Computed values

At the optB88-vdW level, Ca<sub>2</sub>Pt<sub>3</sub>Sn in R-3m, no. 166 (remark: doubtful: it includes the strain energy of another functional's geometry) shows an enthalpy of formation of -0.96 eV/atom. At the PBEsol level, rock-salt OSr ((001) plane strained biaxially by +1.6%) shows a cell volume per atom of 17.3 Å^3/atom. Experimentally, unstrained OSr (Fm-3m) has a volume of 14.99 Å³/atom (diffraction).